Computed values

Calculations on B2AsSb [R3m, #160] with PET-OMAD-S (machine-learned potential) yield a volume per atom of 16 Å³/atom.
With DFT-LDA, we obtain for HfO2 [P42/nmc, #137] a volume per atom of 11 Å³/atom. When HfO2 (P21/c) is measured, the volume is 11.53 Å³/atom (diffraction).
With GGA-PBE, we obtain for Bi2Mg2Ca [P-3m1, #164] a volume per atom of 31 Å³/atom. As measured, it has a volume of 29.76 Å³/atom (diffraction).
With r2SCAN meta-GGA, we obtain for Heusler LiPd2Ge [Fm-3m] a volume per atom of 14 Å³/atom.